Computed values

| compound | space group | case | method | theoretical lowest direct band-gap energy E_dir [eV] | observed |
|---|---|---|---|---|---|
| cubic titanium disulfide | Fd-3m, no. 227 | - | GFN1-xTB (tight binding) | 0.277 | - |
| delafossite ScCuO2 | R-3m, no. 166 | pressure: 1.5 GPa | r²SCAN | 2.508 | ScCuO2 (3-layer polytype, R-3m) at ambient pressure: optical gap 3.88 eV (powder, UV-vis absorption spectra) |
| fluorite-type silica | - | - | HSE06@PBE | 3.652 | SiO2 (P42/mnm): optical gap 8.75 eV (single crystal, 290 K, optical absorption threshold) |
| trigonal Ga2TeSe | P3m1, no. 156 | - | r2SCAN+D3(BJ) | 0.883 | GaTe0.5Se0.5 (alloy, monoclinic, C2/m): band gap 1.8 eV (nanostructure, photoluminescence) |
| monoclinic Rb4Si2GeCS2 | Cm, no. 8 | ε_[100] = +0.8%, uniaxial | HSE06@PBE | 1.691 | - |
| cubic Zn4TeSe3 | P-43m, no. 215 | - | HSE06 | 2.170 | - |
| vacancy-ordered double perovskite rubidium hexachlorostannate | - | - | r²SCAN | 3.051 | optical gap 4.42 eV (powder, diffuse reflectance) |
| cubic Ti5SiN8 | F-43m, no. 216 | biaxial ε_∥ = +2%, (001) plane | GGA-PBE | 0.308 | - |
| In3GaAs2P2 | P-4m2 | - | HSE06 | 0.749 | - |
| orthorhombic Ba2ZrTiO6 | Pmm2, no. 25 | ε_[001] = +1.5%, uniaxial | LAK | 3.398 | - |
| rhombohedral PbHg4SeTe4 | R3m, no. 160 | - | HSE06 | 0.173 | - |
| monoclinic germanium dioxide | C2/c, no. 15 | +1.6% equibiaxial strain in (001), other strain components zero | PBE0@PBE | 5.933 | unstrained GeO2 (rutile, P42/mnm): band gap 4.68 eV (10 K, optical absorption) |
| monoclinic GeSi5 | C2/m, no. 12 | ε_[001] = -1%, uniaxial | GGA-PBEsol | 0.635 | - |
| alpha-tin monoxide | P4/nmm, no. 129 | biaxial ε_∥ = +1.2%, (001) plane | r2SCAN+D3(BJ) | 2.222 | unstrained SnO (P4/nmm): smallest direct gap 2.27 eV |
| hexagonal boron antimonide | P-6m2, no. 187 | - | r²SCAN | 0.319 | - |
| tetragonal Ba2HfPbO6 | P4/mmm, no. 123 | pressure: 2.5 GPa | GGA-PBE | 0.936 | - |
| rhombohedral KYS2 | R-3m, no. 166 | pressure: 3 GPa | GGA-PBEsol | 2.805 | - |
| trigonal HgZn3S4 | P3m1, no. 156 | biaxial ε_∥ = +1%, (10-10) plane | PBE0@PBE | 2.555 | - |
| WMoSe4 | Pmma | -0.5% biaxial strain in the (001) plane | r2SCAN+D3(BJ) | 1.325 | unstrained WMoSe4 (alloy, P63/mmc): smallest direct gap 1.6 eV (80 K, reflectance) |
| trigonal lithium thiogallate | P-3m1, no. 164 | - | GW (G0W0@PBE) | 3.126 | LiGaS2 (Pna21): band gap 3.93 eV (300 K, optical absorption) |
| rhombohedral octalithium plumbate | R-3, no. 148 | applied [1-100]–[0001] shear of +2.25% | HSE06@PBE | 4.201 | - |
| Bi2InSbTe6 | - | free-standing 2D crystal, strained +1.5% along both in-plane axes | HSE03 | 1.123 | - |
| 2H-chromium diselenide | - | biaxial ε_∥ = -2%, (0001) plane | r2SCAN+rVV10 | 0.846 | CrSe2 (1H (trigonal prismatic) monolayer, P63/mmc): band gap 0.75 eV (monolayer, film, nanostructure, scanning tunneling spectroscopy) |
| tetragonal ZnSnO2 | P4mm, no. 99 | - | LDA | 1.789 | - |
| Sc2AlBiO6 | R3 | +2% biaxial strain in the (0001) plane | LDA | 2.477 | - |
| trigonal Sc3InGa2N6 | P3m1, no. 156 | -3.6% equibiaxial strain in (0001), other strain components zero | r2SCANh | 2.450 | - |
| LiI | P63mc | -1.5% biaxial strain in the (0001) plane | GW (G0W0@PBE) | 6.399 | LiI (P63mc): optical gap 6.12 eV (film, exciton spectrum) |
| ScGaP2O8 | P-4 | -2% biaxial strain in the (001) plane | HSEsol | 6.842 | - |
| β-silicon nitride | - | relaxed from P63 | SCAN | 5.198 | Si3N4 (γ, spinel, Fd-3m): band gap 5.05 eV (direct) |
| AlScN2 | P3m1 | - | GGA-PBEsol | 1.623 | - |
| cubic tungsten trioxide | - | ε_[001] = -3%, uniaxial | HSE06@PBE | 3.186 | unstrained WO3 (P21/c): smallest direct gap 3.5 eV (direct optical gap, photoelectrochemical) |
| Zr2SSe3 | P-3m1 | - | HSE06@PBE | 1.890 | - |